Calculated properties

Calculations on NbFeNaO4 (P4322) with PBE+U yield a formation energy from the elements of -2.42 eV/atom.
Calculations on Bi2ZnAlCu12 (P-6m2) (ε_[11-20] = -0.8%, uniaxial) with DFT (PBEsol) yield a calculated energy gap of 0.00 eV.
Calculations on Ga2Pd3Ti3B (Amm2) (with the lattice vectors of Ti3Ni3Ga2B) with DFT (PBEsol) yield a density of states N(E) averaged over approximately EF ± 0.2 eV of 0.609 states/eV per atom.
With r2SCAN meta-GGA, we obtain for In2TaScAs2 (F222) (remark: doubtful: it includes the strain energy of another functional's geometry) a formation energy from the elements of -0.22 eV/atom.
With SevenNet-0 (machine-learned potential), we obtain for Pb4HgPt (I422) a volume per atom of 27.2 Å^3/atom.
Calculations on rock-salt RbCl (Fm-3m) with DFT (PBEsol) yield a low-frequency dielectric constant of 5.4. When it is measured, the static permittivity is 5 (NaCl type).
Calculations on Al4Cu15 (P4/mmm) (+4.5% (001) biaxial strain) with DFT (PBE) yield a density of states N(E) averaged over approximately EF ± 0.4 eV of 0.308 states/eV per atom.
With DFT (PBE), we obtain for TiSi (Cmcm) a volume per atom of 17.0 Å^3/atom.
Calculations on rutile SnO2 (ε_[001] = -2%, uniaxial) with rigid-ion Morse (force field) yield a volume per atom of 11.9 Å^3/atom. Experiment gives unstrained SnO2 (P42/mnm) a volume of 11.92 Å³/atom (diffraction).
Calculations on HfW2TiO8 (Cmm2) with DFT-LDA (remark: doubtful: it includes the strain energy of another functional's geometry) yield a formation energy from the elements of -2.85 eV/atom.
Calculations on ordered Sn0.5Ge2.5N4 (Pm) with DFT (PBEsol) (remark: doubtful) yield a hole effective mass mh* harmonically averaged over directions of 4.344 m_e.
Calculations on Ge2SiC (P3m1) (at 12 GPa) with LAK (remark: doubtful) yield a density of states N(E) averaged over approximately EF ± 0.2 eV of 0.228 states/eV per atom.
Calculations on PbAu4P10 (R3m) with DFT (PBEsol) yield a formation energy from the elements of -0.12 eV/atom.
With DFT (PBEsol), we obtain for AlGaInN3 (Cm) (Cm site ordering, fraction of unlike pairs = 71%) a volume per atom of 12.3 Å^3/atom.
Calculations on CdHgS2 (R3m) with PET-OMat-S (machine-learned potential) yield a modulus of rigidity (Hill average) of 17.23 GPa, a Hill-averaged Young's modulus of 46.47 GPa, a second-order elastic constant C11 of 80.19 GPa, a second-order elastic constant C12 of 39.50 GPa, a second-order elastic constant C13 of 33.83 GPa and a second-order elastic constant C33 of 85.04 GPa.
Calculations on Al2GaPAs2 (P3m1) (under biaxial strain of +2.25% in the (0001) plane, other dimensions fixed) with optB88-vdW yield a calculated energy gap of 0.71 eV.